Simulation summary

compound, space group, system, functional, result, measured
SnGaFe2Mn4, Pmmm, -, r2SCAN, DOS within ~0.2 eV of EF 0.825 states/eV per atom; spin polarisation in the vicinity of the Fermi level -5.52 %; largest single-site spin moment (m_max) 3.021 μB, -
PdU2C2, I4/mmm, -, HSE06, magnetic moment 0.77 μB per atom, -
pyrite-type PdS2, -, pressure: 4 GPa, PBEsol, reflectance (589 nm) 32.23 %; optical constant n at 589 nm 3.038; optical constant n at 193 nm 2.012; 193 nm extinction coefficient 1.190, -
Mn10Pd4CoFe, C2/m, -, PET-OMat-S (machine-learned potential), lowest q = 0 optical phonon frequency ν_opt (minus sign if imaginary) 73.10 cm-1, -
Nb3Ta4, I4/mmm, -, r2SCAN, volume 18.1 Å3/atom, -
cubic RuCaO3, Pm-3m, -, PBEsol+SOC, calculated energy band gap 0.00 eV, "RuCaO3 (Pnma): band gap 0 eV (a metal, no gap)"
IrCs2Cl2Br4, I4/mmm, -, MS-PBEl, magnetic moment 0.11 μB per atom, -
CoRh3, Pm-3m, uniaxial strain ε = +0.75% along [110], PBEsol, volume 12.9 Å3/atom, -
InNiPtMg, F-43m, -, r2SCAN-L, formation energy per atom -0.44 eV/atom, -
PdCoFe2, Cmmm, +1% (001) biaxial strain, PBEsol, length of lattice vector a 5.632 Å; unit-cell parameter b 12.92 Å; c-axis length 2.691 Å; ρ_calc 9.397 g/cc; avg. NN distance rNN 2.439 Å; minimum first-shell distance around Pd 2.610 Å, -
Ag3AsS4, Pmn2_1, pressure: 2 GPa, HSE06, calculated energy band gap 1.77 eV, -
LuIrAl, P-62m, -, TM, DOS within ~0.2 eV of EF 0.596 states/eV per atom, -